Calculated properties

[PBE+D3(BJ)] 2H-SnS2 (space group P-3m1): a = 3.668 angstrom, c-axis length = 5.780 angstrom, D_calc = 4.508 g/cm3, average nearest-neighbour interatomic distance = 2.582 angstrom, shortest Sn–neighbor distance in the first coordination shell = 2.582 angstrom, d_max from Sn to its first coordination shell = 2.582 angstrom; vs observed: a = 3.649 Å (powder X-ray diffraction), density 4.5 g/cm³ (berndtite, synthetic)
[PBEsol] zinc-blende boron monophosphide (space group F-43m, No. 216): a = 4.523 angstrom, D_calc = 3.000 g/cm3, average nearest-neighbour interatomic distance = 1.958 angstrom, shortest B–neighbor distance in the first coordination shell = 1.958 angstrom, d_max from B to its first coordination shell = 1.958 angstrom; vs observed: a = 4.54 Å (zincblende, 298 K), density 2.9 g/cm³
[PBEsol] galena (PbS) (space group Fm-3m): a = 5.898 angstrom, D_calc = 7.747 g/cm3, average nearest-neighbour interatomic distance = 2.949 angstrom, shortest S–neighbor distance in the first coordination shell = 2.949 angstrom, d_max from S to its first coordination shell = 2.949 angstrom; vs observed: a = 5.92 Å (galena), density 7.5 g/cm³ (cubic)
[PBEsol] hexagonal close-packed zinc metal, biaxial ε_∥ = -1.2%, (0001) plane: a = 2.602 angstrom, c-axis length = 4.699 angstrom, D_calc = 7.880 g/cm3, average nearest-neighbour interatomic distance = 2.602 angstrom, shortest Zn–neighbor distance in the first coordination shell = 2.602 angstrom, d_max from Zn to its first coordination shell = 2.789 angstrom; vs observed: unstrained Zn (P63/mmc): density 7.15 g/cm³ (293 K); unstrained Zn (hcp, P63/mmc): a = 2.66, c = 4.95 Å